Calculated properties

compound & symmetry & case & theory & remark & result & experiment \\
\hline
ordered Sn$_{0.5}$Si$_{0.5}$O$_2$(100) & P$\bar{4}$2$_1$m & thickness t = 4.5 Å & RPBE & - & electron affinity 5.14 eV & - \\
L12 Ni3Fe & Pm-3m & - & PBEsol & - & volume 10.6 Å³/atom & volume = 11.14 Å³/atom (diffraction) \\
CsCl-type VMn(110) & - & thickness t = 6.1 Å & PBEsol & doubtful & density of states within about 0.2 eV of the Fermi level 1.237 states/eV per atom & - \\
BaNbO$_3$ & P6$_3$/mmc & neutral interstitial H, 30-site supercell & LDA & - & largest shift of a host atom 0.222 Å & - \\
Hf$_2$Sn$_2$TeS$_3$Se$_4$ & P1 & - & PBE0 & - & theoretical band gap 2.29 eV & - \\
K$_8$LiAlP$_4$ & C2/m & - & PBE & - & lattice constant a 18.23 Å; lattice constant b 5.680 Å; lattice constant c 9.887 Å; β of the conventional cell 99.79 ° & - \\
CrSBr & Pmmn & ultrathin sheet, layer count 1 & HSE06 & - & ionization potential 7.01 eV & - \\
TiP-type HfP & P63/mmc & (11-20) surface, 3.6 Å film & PBEsol & - & surface energy 1.56 J/m2 & - \\
B2 KCl & Pm-3m & (110) surface, 16.3 Å film & HSE06@PBE & - & theoretical band gap 5.49 eV & bulk KCl (NaCl structure, Fm-3m): band gap = 8.5 eV (approximate value) \\
C & Fd-3m & B substituting for C, 1 in 54 & AM05 & doubtful & net spin moment of the cell 0.031 μB; largest spin moment on one atom 0.002 μB & - \\
Ba$_2$YTaO$_6$ & Fm$\bar{3}$m & - & r2SCAN & - & volume 15.2 Å³/atom & - \\
ordered TiSi$_{0.75}$Ge$_{0.25}$ & Fmmm & Sb substitutional on Ge, 1 out of 4 & PBE & - & density of states within about 0.4 eV of the Fermi level 0.665 states/eV per atom & - \\
LiBGeO$_4$(100) & I$\bar{4}$ & thickness t = 6.8 Å & HSE06 & - & theoretical band gap 4.30 eV & - \\
BiSbSeTe$_2$ & - & Zn substitutional on Bi in a sheet, 1 out of 4 & PBE & doubtful: the moment doesn't fit the electron count, so bands are partly filled on this k-mesh & net spin moment of the cell 0.777 μB; largest spin moment on one atom 0.068 μB & - \\
ordered Si$_{0.5}$Ge$_{0.25}$Sn$_{0.25}$ & P$\bar{4}$m2 & with +2% equibiaxial strain applied parallel to (001) & PBEsol & - & lattice constant a 4.156 Å; lattice constant c 5.699 Å & - \\
Si$_2$CGe(11$\bar{2}$0) & R3m & thickness t = 5.2 Å & LDA & - & density of states at the Fermi level 0.361 states/eV per atom & - \\
ThCr2Si2-type BaRh$_2$As$_2$(101) & - & thickness t = 3.8 Å & r2SCAN & - & density of states within about 0.2 eV of the Fermi level 1.080 states/eV per atom & - \\
ordered W$_{0.5}$Mo$_{0.5}$Si$_2$(100) & C2/m & thickness t = 3.9 Å & PBE & - & surface energy 2.34 J/m2 & - \\
Zr6CN3 & R3 & F substituting for N (site 1 of 3), 1 in 9 & r2SCAN & doubtful: it includes the strain energy of another functional's geometry & substitution energy -0.55 eV & - \\
LiAgCl2 & P4/mmm & (110) surface, 5.3 Å film & PBE & doubtful: it includes the strain energy of another functional's geometry & surface energy 0.03 J/m2 & - \\
InGaSbAs(11$\bar{2}$0) & P3m1 & thickness t = 6.4 Å & LDA & - & electron affinity 4.82 eV & - \\
CdSeO$_3$ & Pnma & - & PBEsol & - & formation energy -1.05 eV/atom & CdSeO3 (phase not stated): formation enthalpy = -575.3 kJ/mol, or -1.1925 eV/atom \\
In$_3$Ga$_2$AlN$_6$ & Cm & Ge substitutional on Ga (site 1 of 2), 1 out of 6 & r2SCAN & - & lattice constant a 12.31 Å; lattice constant b 3.334 Å; lattice constant c 8.037 Å; mean distance from the doped site to its 4 nearest neighbours 1.908 Å; change in volume per atom 0.445 % & - \\
GeO$_2$ & P6$_3$/mmc & - & PBEsol & - & density 2.779 g/cm³; mean distance to the nearest neighbour 1.719 Å; lattice constant a 5.614 Å; lattice constant c 9.164 Å; mean distance from Ge to its 4 nearest neighbours 1.719 Å & GeO2 (phase not stated): density = 4.25 g/cm³ \\